Calculated properties

Within DFT-LDA, Al2PAs in R3m is found to have a hole mass (harmonic mean over directions) of 0.281 m_e, a shear modulus (Hill average) of 44.16 GPa, a Young's modulus (Hill average) of 112.4 GPa and an energy relative to the P3m1 structure of -0.93 meV/atom.

NaNbSe2 in P63/mmc was studied in DFT-LDA, where its hole mass (harmonic mean over directions) equals 0.762 m_e.

LaVMo2 in P2/m was studied in PET-OMat-S (machine-learned potential) (remark: without LO-TO splitting), where its highest zone-center phonon equals 237 cm-1.

hexagonal LaH3O3 in P63/m was studied in DFT (PBE), where its volume equals 10.4 Å³/atom.

Within rSCAN, Sn2PbSi5 in Cmm2 (remark: doubtful: it includes the strain energy of another functional's geometry) is found to have a formation energy of 0.25 eV/atom.

Within DFT (PBEsol), FePtNi2 in Pmma (uniaxial [100] strain of +1.2%) is found to have a density of states within about 0.2 eV of the Fermi level of 0.800 states/eV per atom, a spin polarisation near the Fermi level of -56.28 %, a largest spin moment on one atom of 2.976 μB, an energy relative to the unstrained cell of 1.377 meV/atom and a uniaxial stress, positive in tension of 3.235 GPa.

Within PBE+D3(BJ), AuAgSn3 in C2 (+1.2% shear strain between [001] and [010]) is found to have a density of states within about 0.2 eV of the Fermi level of 0.373 states/eV per atom.

Cd2ZnTe3 in I-4m2 (uniaxial [001] strain of -1%) was studied in bond-order (force field), where its lowest optical phonon at the zone centre (negative if imaginary) equals 60.24 cm⁻¹.

Ag was studied in revPBE, where its elastic constant C44 equals 39.83 GPa. As measured, Ag (Fm-3m) has a C44 of 43.7 GPa (single crystal).

Within mBJ, NaAgSe in P4/nmm is found to have a calculated smallest direct gap of 1.474 eV.

Within DFT (PBE), MgMnZnN3 in Cc (under biaxial strain of -2.4% in the (100) plane) is found to have a volume of 11.5 Å³/atom.

AuCu2In in F-43m (fixed AuCu2Ti cell) was studied in DFT (PBE), where its density of states within about 0.2 eV of the Fermi level equals 0.255 states/eV per atom and its mean Fermi velocity equals 13.07 10⁵ m/s.

Mg4Sn2SiGeO12 in R3 was studied in MACE-MPA-0 (machine-learned potential), where its bulk modulus equals 182 GPa.

Within DFT-LDA, a sheet of WReS4 is found to have a work function of 4.57 eV.

Li2CaI4 in P-42m was studied in PET-OMAD-S (machine-learned potential) (remark: without LO-TO splitting), where its highest zone-center phonon equals 296 cm-1.

Within SevenNet-0 (machine-learned potential), Li2NbOsO6 in R3 (under biaxial strain of -2.4% in the (0001) plane) is found to have an energy relative to the unstrained cell of 6.522 meV/atom and a mean in-plane stress, positive in tension of -4.136 GPa.

Within rSCAN, SrCaTiSnO6 in Pmmm (at 5 GPa) is found to have a calculated band gap of 3.39 eV.

Within DFT (PBE), La5MnPb3 in P63/mcm is found to have a magnetic moment of 0.27 μB/atom.

Within DFT (PBE), theta-TaN (under biaxial strain of -3% in the (0001) plane) is found to have a density of states within about 0.2 eV of the Fermi level of 0.030 states/eV per atom, an energy relative to the unstrained cell of 52.06 meV/atom and a mean in-plane stress, positive in tension of -27.17 GPa.

Within r2SCAN meta-GGA, GeSi7 in C2/m (under biaxial strain of +1.5% in the (010) plane) is found to have a longest distance from Ge to its first shell of neighbours of 2.426 Å and a strain normal to the (010) plane of -0.640 %.

Within DFT (PBE), vacancy-ordered double perovskite Cs2WCl6 in Fm-3m is found to have a volume of 32.7 Å³/atom. In the lab, it shows a volume of 29.87 Å³/atom (293 K, diffraction).

MgNiCr4O8 in F-43m (+3.6% biaxial strain in the (111) plane) was studied in DFT (PBE), where its calculated band gap equals 0.00 eV.

19H-SiC (uniaxial [0001] strain of +3%) was studied in DFT (PBEsol), where its energy relative to the unstrained cell equals 14.86 meV/atom and its uniaxial stress, positive in tension equals 15.15 GPa.

InGa5As6 in Pmm2 was studied in DFT (PBEsol), where its calculated band gap equals 0.15 eV.

Within DFT (PBE), Sr2TiMnO6 in P4/mmm (remark: not the ground state) is found to have a largest spin moment on one atom of 2.438 μB.

Within PET-MAD-S 1.6 (machine-learned potential), Li8SiGeO8 in Amm2 (-0.5% uniaxial strain along [010]) is found to have a volume of 9.2 Å³/atom.

ZrSiC2 in P63mc was studied in SCAN, where its calculated band gap equals 1.11 eV.

Ta3CrO8 in Immm was studied in SevenNet-l3i5 (machine-learned potential), where its lowest optical phonon at the zone centre (negative if imaginary) equals 74.36 cm⁻¹.

Within RPBE, 2H delafossite CuAlO2 is found to have a calculated band gap of 1.94 eV.

Within HSE06@PBE, CsPbBr2I in Amm2 (uniaxial [100] strain of +3%) is found to have a calculated smallest direct gap of 1.994 eV.

Within DFT (PBEsol), RbLaTiO4 in I4mm (fixed KLaTiO4 cell) is found to have a mean distance to the nearest neighbour of 2.103 Å and a mean distance from the Rb site to its 9 nearest neighbours of 2.736 Å.

Pb3Cd3S2Se4 in P4mm (under biaxial strain of -0.8% in the (110) plane) was studied in PET-OMat-S (machine-learned potential), where its volume equals 25.9 Å³/atom.